DFT results

When zinc blende tantalum(IV) carbide(110) (13.6 Å film) is calculated with DFT-LDA, the density of electronic states g(E) within roughly 0.2 eV on either side of the Fermi level is 0.378 states/eV per atom.
When orthorhombic GeSiW(100) (Cmmm) (7.0 Å film) is calculated with r²SCAN, the electron work function is 4.4 eV.
We ran r²SCAN on tetragonal Ge2IrNi3Si2 (I4mm) and found that its heat of formation is -0.3 eV/atom.
When a sheet of monoclinic GaNbS2Se2 (Pm) (2 layers) is calculated with r²SCAN (remark: doubtful), the electron work function is 5.6 eV.
We ran PET-OMat-S (machine-learned potential) on rhombohedral ordered MnSe0.5Te0.5 (R3m) (remark: not the ground state) and found that its volume per atom is 29 Å³/atom.
We ran r2SCAN+D3(BJ) on a sheet of NbSeSBr2 (C2/m) (1 layer) (remark: doubtful) and found that its hole effective mass mh* harmonically averaged over directions is 4.587 m_e.
When trigonal Al2InP3 (P3m1) is calculated with GGA-PBE, the lattice parameter a is 3.996 Å, the length of lattice vector c is 9.807 Å, the ρ is 3.204 g/cm^3, the mean NN distance is 2.408 Å and the minimum interatomic distance is 2.369 Å.
In experiments on Na2O3Pt (Fddd), a = 6.282, b = 9.062, c = 18.838 Å (diffraction, on the paper's own axes). When orthorhombic Na2O3Pt (Fddd) is calculated with GGA-PBE, the lattice parameter a is 6.466 Å, the unit-cell edge length b is 9.070 Å and the length of lattice vector c is 19.02 Å.
We ran GGA-PBEsol on a sheet of monoclinic ordered SnPtS3.5Se0.5 (Cm) (1 layer) and found that its computed Eg (direct) is 1.865 eV.
As measured, In0.5Ga0.5As (alloy) has a band gap of 0.8 eV (polycrystal, 100 K, direct, n = 5e16 to 2.5e18 cm-3, photoconductivity). We ran GGA-PBE on CuPt-ordered In0.5Ga0.5As(11-20) (6.3 Å film) and found that its computed electronic band gap is 0.5 eV.
When rhombohedral CHfNNb(11-20) (R3m) (6.4 Å film) is calculated with GGA-PBE, the electron work function is 3.6 eV.
When orthorhombic ordered Cd0.5Hg0.5Te(110) (Pmc21) (4.0 Å film) is calculated with PET-OMat-S (machine-learned potential), the surface energy per unit area is 0.1 J/m2.
We ran GGA-PBE on an I dopant on a Se site (site 2 of 5) in trigonal Cd4Hg2SSe5 (P3m1) (1 in 15) and found that its substitution energy is 0.6 eV.
When tetragonal CN2Nb2Zr(001) (I4/mmm) (13.3 Å film) is calculated with GGA-PBE (remark: doubtful: it includes the strain energy of another functional's geometry), the surface energy per unit area is 1.0 J/m2.
When Si substituting for Ga in GaAlNAs (Pmm2) (25% Si) is calculated with MS2, the density of electronic states g(E) within roughly 0.4 eV on either side of the Fermi level is 0.130 states/eV per atom.
We ran GGA-PBEsol on monoclinic CdHgS6Zn4 (Pm) and found that its computed electronic band gap is 1.1 eV.
When orthorhombic TaW(010) (Cmme) (4.6 Å film) is calculated with r²SCAN, the density of electronic states g(E) within roughly 0.2 eV on either side of the Fermi level is 1.234 states/eV per atom.
We ran PBE+D3(BJ) on an As dopant on a Se site (site 2 of 5) in trigonal ordered MoSe1.25Te0.75 (P3m1) (1 in 15) and found that its lattice parameter a is 3.361 Å, its length of lattice vector c is 25.90 Å, its average distance from the impurity site to the 3 nearest atoms is 2.529 Å and its ΔV_atom/V_atom is -0.762 %.
When monoclinic ordered Hf0.5Zr0.25Ti0.25N(010) (C2/m) (4.7 Å film) is calculated with GGA-PBEsol (remark: doubtful: the cell isn't fully relaxed), the surface energy per unit area is 3.0 J/m2.
We ran GGA-PBEsol on NaCl-type yttrium monoselenide(001) (11.4 Å film) and found that its density of electronic states g(E) within roughly 0.2 eV on either side of the Fermi level is 0.510 states/eV per atom.
We ran PET-OMat-S (machine-learned potential) on a neutral missing N atom (site 3 of 4) in trigonal ordered Al0.25Ga0.75N (P3m1) (32-atom cell, from the pure elements) and found that its formation energy E_f is 2.8 eV.
We ran DFT-LDA on trigonal BCNb2Ta2(10-10) (P-3m1) (5.4 Å film) and found that its mean NN distance is 2.229 Å, its extent of the slab's atomic coordinates along the surface normal is 4.522 Å and its minimum interatomic distance is 2.163 Å.
We ran PBE+D3(BJ) on orthorhombic Al2As2InP(100) (Imm2) (8.2 Å film) (remark: doubtful: it includes the strain energy of another functional's geometry) and found that its surface energy per unit area is 0.9 J/m2.
When a sheet of trigonal Cl3I3PbTi (P3) (2 layers) is calculated with GGA-PBE (remark: doubtful), the E_vac − E_CBM is 5.2 eV.